EAM (force field) run on Fe2Pd3Ni3 [Pm], +0.75% (001) biaxial strain finished: volume = 13 Å³/atom
HSE06 run on CsNaOsO4 [I-4] finished: volume = 24 Å³/atom
PET-OMat-S (machine-learned potential) run on BeHg5Te6 [P3m1] finished: volume = 35 Å³/atom
PBEsol run on ordered Sn0.5Ge0.5S0.25Se0.75 [I4/mmm] finished: volume = 23 Å³/atom
BLYP run on ordered Ca2PCl0.5I0.5 [R-3m] finished: volume = 29 Å³/atom
r²SCAN run on UPt2P2 [P4/nmm] finished: volume = 17 Å³/atom
HSE06 run on Lu2Cu2SrPbS6 [Amm2], under uniaxial strain of -1.5% in the [100] direction finished: volume = 21 Å³/atom
HSE06 run on Cu4LiAl [C2/m] finished: volume = 13 Å³/atom
r2SCAN+D3(BJ) run on Sc2CI2 [R-3m], relaxed from R-3m finished: volume = 23 Å³/atom
PBEsol run on MoRuCo [P63/mmc] finished: volume = 13 Å³/atom
rev-vdW-DF2 run on WOBr2I2 [P-1], ordered, space group P-1, 57% unlike pairs finished: volume = 29 Å³/atom
GAM run on AgBiS2 [P4mm] finished: volume = 26 Å³/atom [experiment: AgBiS2 (P-3m1): volume 22.79 Å³/atom (diffraction)]
PBEsol run on rutile-type PdF2 [P42/mnm], started as rutile finished: volume = 13 Å³/atom [experiment: volume 13.64 Å³/atom (diffraction)]
r²SCAN run on V8Ta [I4/mmm], +1.5% biaxial strain in the (001) plane finished: volume = 14 Å³/atom
PBEsol run on CoZn2Ge [P63/mmc] finished: volume = 14 Å³/atom
PBEsol run on PbMgSSe [R3m], under 4 GPa finished: volume = 22 Å³/atom
HSE06 run on ordered Sc2Te0.5Se2.5 [C2], under uniaxial strain of +2.4% in the [100] direction finished: volume = 25 Å³/atom
rigid-ion Morse (force field) run on NiGeO3 [R32], ordered, space group R32, 88% unlike pairs (remark: not the ground state) finished: volume = 10 Å³/atom
PET-OMAD-S (machine-learned potential) run on Zr3AlSe [Cmcm] finished: volume = 21 Å³/atom
PET-OMAD-S (machine-learned potential) run on ordered RuIn0.2Al0.8 [P4/mmm] finished: volume = 14 Å³/atom
PBEsol run on Sr2OTe [P4/nmm], at 4 GPa finished: volume = 25 Å³/atom
HSE06 run on Li2PtH6 [Fm-3m] finished: volume = 8 Å³/atom
PET-OMAD-S (machine-learned potential) run on Sc4SbTe4 [C2/m], under uniaxial strain of +2% in the [001] direction finished: volume = 27 Å³/atom
PET-OMAD-S (machine-learned potential) run on L12 YPd3 [Pm-3m] finished: volume = 17 Å³/atom [experiment: volume 16.89 Å³/atom (diffraction)]
PBEsol run on LaGe [P63/mmc], started as wurtzite finished: volume = 36 Å³/atom [experiment: LaGe (Cmcm): volume 26.46 Å³/atom (diffraction)]
rev-vdW-DF2 run on ordered WSe1.25S0.75 [Cm], under uniaxial strain of -0.75% in the [010] direction finished: volume = 20 Å³/atom
SevenNet-l3i5 (machine-learned potential) run on MgSc3O [Cmcm] (remark: doubtful: it relaxed to a cell whose proportions differ from the given one's by over 8%) finished: volume = 18 Å³/atom
PBEsol run on Sr2As2O2S3 [C2/m] finished: volume = 20 Å³/atom
r²SCAN run on SrSnO3 [Imma], under uniaxial strain of +1.2% in the [010] direction finished: volume = 13 Å³/atom [experiment: unstrained SrSnO3 (Pnma): volume 13.13 Å³/atom (diffraction)]
r2SCAN+rVV10 run on MoS2 [P-6m2], at 2 GPa finished: volume = 18 Å³/atom [experiment: MoS2 (R3m) at ambient pressure: volume 17.68 Å³/atom (diffraction)]
HSE06+D3 run on ordered MoS0.5Se1.5 [Pmn21] finished: volume = 20 Å³/atom
PBEsol run on ZnNi5 [P-62m] finished: volume = 11 Å³/atom